Mn13Fe3 (Amm2), -2.4% biaxial strain in the (100) plane / PBEsol (remark: doubtful) / theoretical bandgap 0.00 eV
Sr2TeI2 (#166) / LDA / average volume per atom 38.6 Å^3/atom
Cd3ZnTe2Se2 (Cm), P1 order with 50% unlike pairs / PET-OMAD-S (machine-learned potential) / formation energy per atom -0.47 eV/atom
NbWAl6 intermetallic (#12) / PBEsol / average volume per atom 15.3 Å^3/atom
silver tungsten oxide Ag4WO5 (#87), +1% biaxial strain in the (001) plane / HSE06 / theoretical smallest direct gap 0.903 eV
InB2As3 (#186) / r2SCAN / mass density 5.445 g/cc / mean nearest-neighbor separation 2.165 angstrom / unit-cell edge length a 3.276 angstrom / lattice constant c 23.70 angstrom / ⟨d⟩ from the In site to its 4 NNs 3.159 angstrom
lanthanum hydride LaH3 (#194) / HSE06 / theoretical smallest direct gap 2.986 eV; vs expt.: LaH3 (Fm-3m): optical gap 1.87 eV
Sr2GeO4 (#70), +0.8% uniaxial strain along [100] / PBEsol / average volume per atom 16.0 Å^3/atom
LiSc4Ru2 (R-3m) / HSE06 (remark: without LO-TO splitting) / top zone-centre optical mode 412 cm^-1
PtBr2I2 (#65) / HSE06+D3(BJ) / theoretical bandgap 0.99 eV
U2NiZnSn2 intermetallic (#187), +3% biaxial strain in the (0001) plane / PBEsol / unit-cell edge length a 4.970 angstrom / lattice constant c 5.542 angstrom / mass density 11.73 g/cc / mean nearest-neighbor separation 2.769 angstrom / min. Zn–1NN distance 2.771 angstrom / maximum distance from Zn to its first-shell neighbors 3.185 angstrom
Hf2Rh intermetallic (#139) / BEEF-vdW / formation energy per atom -0.62 eV/atom; vs expt.: Hf2Rh (Fd-3m): formation enthalpy -201 kJ/mol (give or take 0.016)
C13H12N2O2 (#2), at 2 GPa / r2SCAN+D3(BJ) / average volume per atom 8.1 Å^3/atom; vs expt.: C13H12N2O2 (P-1) at ambient pressure: volume 10.06 Å³/atom (298 K, diffraction)
Mn14FeCo intermetallic (#123) / vdW-DF2 (remark: doubtful: it includes the strain energy of another functional's geometry) / formation energy per atom 0.12 eV/atom
CoPt3 intermetallic (#59) / OFR2 (remark: doubtful: it includes the strain energy of another functional's geometry) / formation energy per atom 0.00 eV/atom
InB4PSb4 (I-4) / PBEsol / electron effective mass m* 0.35 m_e